DFT results

ditellurium chloride (Te2Cl) (C2/m) / r2SCAN+D4 / volume 32 Å³/atom
BaSnS2 (P2_1/c) / r2SCAN+rVV10 / volume 29 Å³/atom [observed: volume = 28.57 Å³/atom (diffraction)]
Zr2NbIn (P4/mmm) / DFT (r2SCAN) / volume 21 Å³/atom
Cr4ZnB4 (Immm) / DFT (r2SCAN) / volume 9 Å³/atom
Na4Ca(CN2)3 (Im-3m) / DFT (r2SCAN) / volume 13 Å³/atom
K3NaCr2O8 (P-3m1) / DFT (r2SCAN) / volume 16 Å³/atom [observed: volume = 15.96 Å³/atom (diffraction)]
Cd3UO6 (P2_1/c) / DFT (r2SCAN) / volume 14 Å³/atom
ThNiAsN (P4/nmm) / r2SCAN+rVV10 / volume 17 Å³/atom
ThNi2P2 (I4/mmm) / DFT (r2SCAN) / volume 15 Å³/atom
CsCu2S2 (Pnnm) / rev-vdW-DF2 / volume 23 Å³/atom
InSiHS (P-3m1) / r2SCAN+rVV10 / volume 21 Å³/atom
Ca2Mg2Cd (I4/mmm) / DFT (r2SCAN) / volume 28 Å³/atom
PbZrS2 (P6_3/mmc) / DFT (PBEsol) / volume 24 Å³/atom
Y2PtAu (Fm-3m) / DFT (PBEsol) / volume 21 Å³/atom
Cs2MgH4 (C2/m) / r2SCAN+rVV10 / volume 23 Å³/atom [observed: Cs2MgH4 (Pnma): volume = 23.59 Å³/atom (diffraction)]
LiBeP (P4/nmm) / DFT (r2SCAN) / volume 13 Å³/atom [observed: volume = 13.15 Å³/atom (diffraction)]